First-principles data

Within r2SCAN+U+rVV10, MnTcOBr4 (space group P2/m) (remark: the magnetic order is undecided) is found to have a maximum on-site magnetic moment of 4.56 Bohr magnetons, a saturation magnetic polarisation Js of 0.28 T, an absolute spin polarisation at the Fermi level of 24 % and an energy by which FM order is favored over the best competing order of -1 meV per magnetic atom.
KTl3(CO3)Cl2 (space group No. 6) was studied in r2SCAN+rVV10, where its bulk modulus B0 equals 26 GPa.
GdSbF6 (space group R3) was studied in r2SCAN+rVV10, where its V/N equals 13 A^3/atom.
TiCoB4 (space group No. 65) was studied in DFT (PBE), where its magnetic moment equals 0.0 μB per atom.
Within r2SCAN meta-GGA, NaTe (space group I4/mcm) is found to have a V/N of 29 A^3/atom.
γ-CuI (space group F-43m) was studied in DFT (PBEsol), where its temperature derivative of the energy gap near 300 K at constant lattice parameters equals 0.062 meV/K, its optical dielectric constant ε∞ (PBEsol) equals 8.1, its ε0 (PBEsol) equals 9.6 and its mean energy of the infrared-active phonon modes at the PBEsol level equals 19 meV. In the lab, it shows an electronic permittivity of 4.84 and a static permittivity of 6.5 (experimental value quoted from Hanson et al.).
Ca2LaGe2Si2 (space group P-4m2) was studied in r2SCAN meta-GGA, where its V/N equals 24 A^3/atom.
Lu3GaO6 (space group No. 36) was studied in HSE06 hybrid DFT, where its magnetic moment equals 0.0 μB per atom.
LiRaBi (space group No. 194) was studied in HSE06 hybrid DFT, where its calculated minimum direct band gap equals 0.86 eV.
Mg7Zr2S11 (space group No. 12) was studied in HSE06 hybrid DFT, where its calculated minimum direct band gap equals 2.44 eV.
RbAuCl2 (space group No. 205) was studied in r2SCAN meta-GGA, where its V/N equals 33 A^3/atom.
Within r2SCAN+U, MnFe2Sb3O12 (space group No. 109) is found to have a V/N of 11 A^3/atom.
MnFeCo (space group No. 62) was studied in r2SCAN meta-GGA, where its maximum on-site magnetic moment equals 3.50 Bohr magnetons, its saturation magnetic polarisation Js equals 2.58 T, its absolute spin polarisation at the Fermi level equals 59 % and its energy by which FM order is favored over the best competing order equals 15 meV per magnetic atom.
Within DD-r2SCANH with spin-orbit coupling, Ba3SiO3 (space group P4/nbm) is found to have a calculated band gap of 1.4 eV.
K2Li3Mn4O10 (space group No. 1) was studied in r2SCAN+U, where its heat of formation equals -2.0 eV per atom.
Mn4As2S (space group No. 119) was studied in r2SCAN meta-GGA, where its density equals 4.58 g/cm^3 and its cohesive energy per atom equals 3.69 eV per atom.